First-principles data

In the lab, La2Hf2O7 (Fd-3m) shows a highest zone-centre phonon of 755 cm⁻¹ (pyrochlore, powder, highest Raman-active mode, F2g, Raman spectroscopy).
Q: What does optB88-vdW give for pyrochlore lanthanum hafnate (remark: without LO-TO splitting)?
A: The highest zone-center phonon is 747 cm⁻¹.

When Cu2Sb (P4/nmm) is measured, a = 3.99, c = 6.09 Å (Cu2Sb type).
Q: What does LAK give for Cu2Sb (P4/nmm)?
A: The lattice constant a is 4.081 Å and the lattice constant c is 6.207 Å.

Measurements on Sr2TiO4 (I4/mmm) find a highest zone-centre phonon of 578 cm⁻¹ (powder, Raman).
Q: What does PET-MAD, harmonic, on a structure that the potential relaxed and DFT didn't give for Ruddlesden-Popper strontium orthotitanate (remark: without LO-TO splitting)?
A: The highest zone-center phonon is 564 cm⁻¹.

In the lab, GdRh (phase not stated) shows a saturation moment per atom of 3.3 μB (4.2 K).
Task: estimate the vdW-DF3-opt2 result for GdRh (Pm-3m).
Answer: magnetic moment 3.5 μB per atom

Task: estimate the r2SCAN+D3 result for titanium trisulfide (TiS$_3$) (P2$_1$/m, #11) (remark: the highest of several in any direction).
Answer: LO phonon at Γ 573 cm⁻¹

Experiment gives Mg3Cd (P63/mmc) a Debye temperature of 290 K (measured at about half the Debye temperature).
Q: What does r2SCAN give for D019 Mg$_3$Cd?
A: The longitudinal speed of sound is 4.71 km/s, the transverse speed of sound is 2.67 km/s and the Debye temperature is 318 K.

In the lab, YbP (Fm-3m) shows an ordered moment of 0.79 μB (for Yb).
Q: What does PBE give for NaCl-type ytterbium phosphide?
A: The spin moment of Yb is 0.00 μB.

Task: estimate the r2SCAN+rVV10 result for ThSi2-type barium digermanide.
Answer: formation energy -0.6 eV per atom